Simulation summary

crystal & space group & case & lab value & theory & result \\
\hline
Cs$_{5}$RbPtTe$_{2}$ (cesium rubidium platinum telluride) & Amm2 & - & - & r2SCAN+rVV10 & G-modulus 7 GPa; Young's modulus E 19 GPa \\
K$_{3}$Al$_{12}$O$_{4}$N$_{10}$ & I$\bar{4}$2m & - & - & r2SCAN+rVV10 & net spin moment 0.00 μB/atom \\
In2Se5 & Cc & - & - & HSE06 & computed minimum vertical gap between the valence and conduction bands 1.97 eV \\
anhydrite (CaSO$_{4}$) & - & - & volume = 12.72 Å³/atom (diffraction) & r2SCAN+rVV10 & V/N 12.5 Å^3/atom \\
Ba$_{4}$RuO$_{5}$ (barium ruthenium oxide) & Immm & - & - & r2SCAN & V/N 19.1 Å^3/atom \\
Cs$_{2}$WSiN$_{4}$ & F$\bar{4}$3m & - & - & r2SCAN & D$_{calc}$ 6.23 g/cc; E$_{coh}$ 5.04 eV per atom \\
Sr3Ir2O9 & R-3c & (11-20) surface & - & r2SCAN & E$_{surf}$ 0.65 J m-2 \\
Zn-Al compound ZnAl & R$\bar{3}$m & - & - & r2SCAN & D$_{calc}$ 5.08 g/cc; signed distance to the hull of all other phases (positive above) 19 meV atom⁻¹; E$_{coh}$ 2.51 eV per atom; total DOS at the Fermi energy 0.31 per eV per atom \\
Zn$_{8}$(NH$_{2}$)$_{3}$(OH)$_{2}$F$_{11}$(20$\bar{1}$) surface & P1 & - & - & r2SCAN & E$_{surf}$ 0.30 J m-2 \\
Ir-Ag-Sn compound Ir$_{2}$AgSn & Fm$\bar{3}$m & - & - & r2SCAN & net spin moment 0.00 μB/atom \\
LiAl$_{4}$Sb$_{4}$Br & Pmn2$_{1}$ & - & - & HSE06 & computed minimum vertical gap between the valence and conduction bands 1.86 eV \\
HgTi$_{3}$S$_{4}$ (mercury titanium sulfide) & P2 & - & - & r2SCAN & net spin moment 0.04 μB/atom \\
Al$_{5}$Rh$_{3}$O$_{12}$ (aluminum rhodium oxide) & R3 & start: r²SCAN & - & G0W0@r2SCAN & lowest direct E$_{g}$^QP (G0W0 from r2SCAN) 3.65 eV; G₀W₀/r²SCAN gap difference E$_{g}$(direct) − E$_{g}$(fundamental) 0.06 eV \\
WCoB (tungsten cobalt boride) & Pnma & neutral V$_{Co}$ & - & r2SCAN & vacancy-induced Δμ$_{tot}$ 0.00 μB \\
Na$_{2}$Mg$_{2}$NiGa$_{4}$Al$_{18}$Ti$_{2}$O$_{41}$ & C2/m & - & - & r2SCAN & incompressibility 165 GPa \\
Ga$_{4}$GeSiTe$_{4}$ & P3m1 & - & - & r2SCAN+rVV10 & D$_{calc}$ 5.21 g/cc; signed distance to the hull of all other phases (positive above) 13 meV atom⁻¹; E$_{coh}$ 3.42 eV per atom \\